| Formula | Symmetry | Case | experiment | Functional | Remark | Result |
|---|---|---|---|---|---|---|
| CoFe | #187 | - | CoFe (Pm-3m): volume = 11.66 Å³/atom (diffraction) | GGA-PBEsol | - | volume 9.8 A^3/atom |
| K2Bi2SnS6 | #162 | - | - | MACE-MPA-0 (machine-learned potential) | - | Debye characteristic temperature from elastic data 188.0 K |
| Y2AlN3 | R3 | neutral Al vacancy (site 2 of 2), 24-atom cell | - | GGA-PBEsol | - | average displacement of first-nearest-neighbor atoms away from the defect site 0.485 Å; maximum change in position of a host atom 0.533 Å |
| (001) WAl12 surface | #204 | 11.3-Å-thick slab | - | GGA-PBEsol | - | electron work function 4.12 eV |
| (100) Pb6S5Se surface | #12 | 12.6-Å-thick slab | - | GGA-PBE | - | calculated E_g 0.98 eV |
| (10-11) C surface | #148 | 13.4 Å slab, dangling bonds saturated with H | bulk C (diamond, Fd-3m): smallest direct gap = 7.4 eV (298 K) | GGA-PBEsol | - | calculated minimum direct band gap 4.125 eV |
| ordered MoS0.25Se1.75 | #6 | S_{Se}^0 center (site 4 of 7), calculated in a cell of 24 atoms | - | r2SCAN+D3(BJ) | - | average displacement of first-nearest-neighbor atoms away from the defect site -0.024 Å; maximum change in position of a host atom 0.024 Å |
| (100) RhNiAs surface | #129 | 5.3-Å-thick slab | - | GGA-PBEsol | - | specific surface energy 1.76 J/m^2 |
| rock-salt ZrC | Fm-3m | neutral Zr vacancy, 32-atom cell | - | RPBE | - | density of states within about 0.4 eV of the Fermi energy 0.266 states/eV per atom |
| MoReS3Se | #6 | Cl_{S} center (site 3 of 6), doped with 16.7% chlorine | - | r2SCAN+rVV10 | - | density of states within about 0.4 eV of the Fermi energy 0.406 states/eV per atom |
| C15 ScIr2 | Fd-3m | Zr substituting for Sc, 1 in 8 | - | GGA-PBE | - | unit-cell parameter a 7.408 Å; average distance from the dopant site to its 16 nearest neighbors 3.103 Å; change in average atomic volume 0.084 % |
| Mg2SnGeN4 | #7 | - | - | GGA-PBE | - | CBM effective mass 0.19 mₑ |
| CsPbBr2Cl | #123 | - | - | rSCAN | doubtful: it includes the strain energy of another functional's geometry | alloy formation enthalpy from the Pm-3m parent compounds CsPbBr3 and CsPbCl3 1.246 meV atom⁻¹ |
| ordered AlAs0.25P0.75 | #8 | - | - | PET-OMat-S (machine-learned potential) | - | bulk modulus 78 GPa |
| YbTe | - | (001) film, about 12 Å thick, with Zn for the outermost Yb | - | HSEsol | doubtful: this k-mesh is coarse for a metal | electron work function 5.74 eV |
| (111) fluorite-type NiSi2 surface | - | 15.7-Å-thick slab | - | GGA-PBE | - | mean nearest-neighbor separation 2.339 Å; film thickness (nucleus to nucleus) 13.92 Å; smallest interatomic separation 2.318 Å |